First-principles data

Formula & Space group & Case & experiment & Theory & Remark & Calculated bandgap [eV] \\
\hline
hexagonal WC & P-6m2 & - & band gap 0 eV (a metal, no gap) & RPBE & - & 0.00 \\
Si5Ge3 & P-43m & - & - & DFT-PBE & - & 0.53 \\
W2Se3S & - & free-standing 2D crystal, biaxial strain ε_∥ = +1% & - & DFT-PBEsol & - & 1.60 \\
CuAu-type copper indium selenide & - & - & CuInSe2 (chalcopyrite, I-42d): band gap 1.02 eV (300 K) & B3PW91 & - & 0.64 \\
ZnCdSiTe4 & Aem2 & - & - & PBE0@PBE & - & 2.73 \\
RuNiAl2 & P4/mmm & +1.5% shear strain between [100] and [001] & - & WC & - & 0.00 \\
In2PAs & P-4m2 & - & - & HSE06@PBE & - & 0.77 \\
Hf5S3Se7 & Cm & - & - & HSE06@PBE & - & 1.22 \\
L12 LaSn3 & Pm-3m & +2.25% uniaxial strain along [001] & unstrained LaSn3 (Pm-3m): band gap 0 eV (a metal, no gap) & DFT (LDA) & - & 0.00 \\
CrF3 & R-3c & spins alternating (0001) planes & - & rSCAN & - & 2.85 \\
Hg3SeTe2 & Imm2 & - & - & HSE03 & doubtful: the step to a band edge, which was taken from another method's bands, may not hold here & 0.00 \\
Sn2S3Se & - & free-standing 2D crystal & - & DFT-r2SCAN & - & 1.46 \\